DFT results

Calculations on KAu2P (I-42d) with HSE06 (remark: doubtful) yield a calculated smallest direct gap of 1.469 eV and a hole mass (harmonic mean over directions) of 0.349 m_e.
Calculations on Cs6H2ClF3 (Cm) with WC yield a calculated smallest direct gap of 3.141 eV.
Calculations on arsenic trifluoride (Ama2) with HSEsol yield a calculated smallest direct gap of 7.032 eV and a median energy of the optical transitions of 10.98 eV.
Calculations on Mg3ZnIn2P2N8 (P1) (in the Mg3ZnGa2P2N8 lattice) with r²SCAN+D3(BJ) yield a calculated smallest direct gap of 2.807 eV.
Calculations on Cd3Hg2SSe4 (R3m) with HSE06 yield a calculated smallest direct gap of 0.585 eV.
With B3PW91, we obtain for MgAl2HfO6 (P-3m1) a calculated smallest direct gap of 4.053 eV and a median energy of the optical transitions of 12.88 eV.
Calculations on YScO4 (Cm) with vdW-DF3-opt1 yield a calculated smallest direct gap of 3.608 eV.
Calculations on Rb2TlPO4 (Imm2) with SCAN yield a calculated smallest direct gap of 4.163 eV.
With HSE06@PBE, we obtain for Ga4Al2P3As3 (Pm) (under uniaxial strain of +3.6% in the [100] direction) a calculated smallest direct gap of 1.790 eV.
Calculations on Au2TeBr6 (R-3) with RS-DDH yield a calculated smallest direct gap of 2.209 eV.
As measured, unstrained GaSb (zinc-blende, F-43m) has a band gap of 0.68 eV (direct). Calculations on zinc-blende gallium antimonide (F-43m) (under biaxial strain of -2.4% in the (001) plane) with HSE06 yield a calculated smallest direct gap of 0.739 eV.
With HSE06, we obtain for C4H12F4O2S2Pb2 (P-1) (at 4.5 GPa) a calculated smallest direct gap of 5.233 eV.
Calculations on AgAuGa2Se4 (I-4) (+0.75% uniaxial strain along [100]) with HSE06 yield a calculated smallest direct gap of 0.808 eV, an energy relative to the unstrained cell of 0.163 meV/atom and a uniaxial stress, positive in tension of 0.292 GPa.
Calculations on CBrN (R3m) with HSE06+D3 yield a calculated smallest direct gap of 6.975 eV, a shear modulus (Hill average) of 4.32 GPa, a Young's modulus (Hill average) of 11.01 GPa, an elastic constant C11 of 8.98 GPa, an elastic constant C12 of 3.12 GPa and an elastic constant C13 of 0.78 GPa.
In experiments on YNbO4 (C2/c), the optical gap is 4.4 eV (at an unstated temperature, from Tauc plots of transmittance, on a single crystal). Calculations on fergusonite yttrium niobate (shear strain of +3.38% between the [100] and [010] directions) with TASK yield a calculated smallest direct gap of 4.921 eV.
When unstrained MgGeO3 (Pbca) is measured, the optical gap is 5.68 eV (polycrystal, 295 K, diffuse reflectance). Calculations on magnesium metagermanate (P2_1/m) (under uniaxial strain of +3% in the [010] direction, other dimensions fixed) with SCAN0 yield a calculated smallest direct gap of 6.084 eV.